Within r²SCAN, α-molybdenum digermanide is found to have a temperature derivative of thermal pressure in the a direction at 300 K of 3.8 MPa/K, a ∂P$_{b}$/∂T at constant strain at 300 K of 3.5 MPa/K and a c-axis thermal pressure coefficient at 300 K of 4.6 MPa/K.
SmPO$_{4}$ (samarium phosphate) in No. 14 (at T = 300 K) was studied in r²SCAN, where its lattice thermal conductivity κ$_{L}$ equals 3.5 W/(m·K), its isotopically pure κ$_{ph}$ equals 3.5 W/(m·K), its lattice thermal conductivity at a grain size of 100 nm equals 2.7 W/(m·K), its thermal diffusivity of the lattice equals 1.5 mm²/s, its volumetric heat capacity at constant volume equals 2.33 MJ/(m³ K) and its heat-capacity-weighted anharmonic linewidth-to-frequency ratio in percent equals 1.8. In experiments on SmPO4 (P21/c), the thermal conductivity is 3.9 W/(m K) (polycrystal, 323 K).